| crystal | space group | case | experimental value | functional | remark | result |
|---|---|---|---|---|---|---|
| Al3BP4 | No. 186 | - | - | WC | doubtful: it includes the strain energy of another functional's geometry | energy of mixing from BP and AlP in the P63mc structure 128.0 meV/atom |
| MgRhSi | P-62m | on the lattice of MgRhGa | - | DFT-PBEsol | - | mean distance to the nearest neighbour 2.564 Å; mean distance from the Si site to its 12 nearest neighbours 2.826 Å |
| L12 TiRh3 | - | ε_[001] = -1.5%, uniaxial | - | DFT-PBEsol | - | density of states within about 0.2 eV of the Fermi level 0.907 states/eV per atom; mean Fermi velocity 4.105 10⁵ m/s; energy relative to the unstrained cell 2.567 meV/atom; uniaxial stress, positive in tension -3.993 GPa |
| ZnPbSSe | P-6m2 | - | - | rVV10 | without LO-TO splitting | highest zone-center phonon 230 cm⁻¹ |
| ordered HgI2Br0.5Cl0.5 | No. 1 | - | - | HSE06+D3 | - | calculated band gap 2.9 eV |
| ordered K2NaAs0.5P0.5 | No. 187 | - | - | BEEF-vdW | - | volume 33 Å³ per atom |
| HfS | No. 109 | - | - | MACE-MPA-0+D3(BJ) (machine-learned potential) | - | lowest optical phonon at the zone centre (negative if imaginary) 96.74 cm⁻¹ |
| Hf2WN3 | No. 139 | - | - | DFT (r2SCAN) | - | density of states within about 0.2 eV of the Fermi level 0.394 states/eV per atom; Drude plasma energy (mean over directions) 6.953 eV; Drude plasma energy (in the basal plane) 8.433 eV; Drude plasma energy (along c) 1.675 eV; resistivity times mean free path, ρλ (mean over directions) 7.665 10⁻¹⁶ Ω m²; resistivity times mean free path, ρλ (in the basal plane) 5.215 10⁻¹⁶ Ω m² |
| BaMgInSn2 | No. 119 | - | - | DFT-PBEsol | - | elastic constant C33 61.47 GPa; elastic constant C44 9.67 GPa; Poisson's ratio (Hill average) 0.344; longitudinal speed of sound in a polycrystal 3.190 km/s; transverse speed of sound in a polycrystal 1.554 km/s; elastic Debye temperature 168.5 K |
| CsYS2 | No. 160 | - | - | DFT (r2SCAN) | - | calculated smallest direct gap 3.251 eV |
| rhombohedral As2Te3 | - | - | As2Te3 (C2/m): volume 28.25 Å³/atom (diffraction) | HSE06+D3(BJ) | - | volume 26 Å³ per atom |
| HfCoCuSi2 | No. 119 | same cell size and shape as HfRhCuSi2 | - | DFT-PBEsol | without LO-TO splitting | highest zone-center phonon 448 cm⁻¹ |
| In4Al2PAs5 | No. 156 | - | - | PET-MAD-S 1.6 (machine-learned potential) | - | volume 26 Å³ per atom |
| HfSn2O6 | No. 162 | - | - | DFT-PBEsol | without LO-TO splitting | highest zone-center phonon 705 cm⁻¹ |
| InSn3 | I4/mmm | - | - | hybrid DFT (HSE06) | without LO-TO splitting | highest zone-center phonon 108 cm⁻¹ |
| SrRuRhAs2 | No. 119 | - | - | hybrid DFT (HSE06) | - | volume 20 Å³ per atom |
| Ca2Zn4S5Se | P3m1 | - | - | TASK | - | electron effective mass 0.28 electron masses |
| ordered Ga0.25Al0.75Sb | No. 160 | - | - | hybrid DFT (HSE06) | - | calculated smallest direct gap 1.282 eV |
| Rb4Li2BiSb | Amm2 | - | - | r2SCAN+rVV10 | - | electron effective mass 0.16 electron masses |
| SrAl2Te2Se2 | No. 30 | - | - | DFT-PBEsol | - | mean electronic relative permittivity 6.772; long-wavelength refractive index (mean over directions) 2.602 |
| VW2N3 | No. 155 | - | - | hybrid DFT (HSE06) | - | calculated band gap 0.0 eV |
| ordered Ge0.25Si0.75 | No. 12 | - | - | DFT (r2SCAN) | - | calculated band gap 0.7 eV |
| MgPb2Sn2Te5 | No. 44 | - | - | SevenNet-l3i5 (machine-learned potential) | without LO-TO splitting | highest zone-center phonon 175 cm⁻¹ |
| SrGeTeO6 | No. 149 | - | volume 13.34 Å³/atom (diffraction) | SevenNet-l3i5 (machine-learned potential) | - | volume 14 Å³ per atom |
| Zr2Nb2CN3 | No. 65 | - | - | MACE-MPA-0 (machine-learned potential) | - | shear modulus (Hill average) 103.7 GPa; Young's modulus (Hill average) 275.6 GPa; Poisson's ratio (Hill average) 0.330; longitudinal speed of sound in a polycrystal 7.411 km/s; transverse speed of sound in a polycrystal 3.736 km/s; elastic Debye temperature 547.7 K |
| CrNi2Ag | No. 123 | pressurized to 10 GPa | - | hybrid DFT (HSE06) | - | density of states within about 0.2 eV of the Fermi level 0.502 states/eV per atom; mean Fermi velocity 4.488 10⁵ m/s |
| ordered In0.5Ga0.5Sb0.25As0.75 | No. 99 | - | - | PET-OMAD-S (machine-learned potential) | - | elastic Debye temperature 215.8 K |
| Bi2S2Te | No. 12 | ε_[100] = -0.75%, uniaxial | - | HSE06+D3(BJ) | without LO-TO splitting | highest zone-center phonon 259 cm⁻¹ |
| Ta2O5 | No. 65 | biaxially strained by +0.8% in the (010) plane | - | DFT-PBEsol | doubtful: two programs disagree under PBEsol | lowest optical phonon at the zone centre (negative if imaginary) -104.0 cm⁻¹ |
| AgInI4 | No. 82 | pressurized to 3 GPa | - | r2SCAN+D3(BJ)-ATM | - | volume 35 Å³ per atom |
| BaS2 | I4/mmm | - | BaS2 (C2/c): volume 29.04 Å³/atom (diffraction) | DFT-PBEsol | - | volume 27 Å³ per atom |
| AlBP2 | No. 156 | ε_[1-100] = +1%, uniaxial | - | PET-OMAD-S (machine-learned potential) | - | mean lattice thermal conductivity at 300 K 54.10 W/(m K); lattice thermal conductivity across the c axis at 300 K 57.05 W/(m K); lattice thermal conductivity along the c axis at 300 K 48.19 W/(m K); mean lattice thermal conductivity at 300 K with a single isotope of each element 54.84 W/(m K) |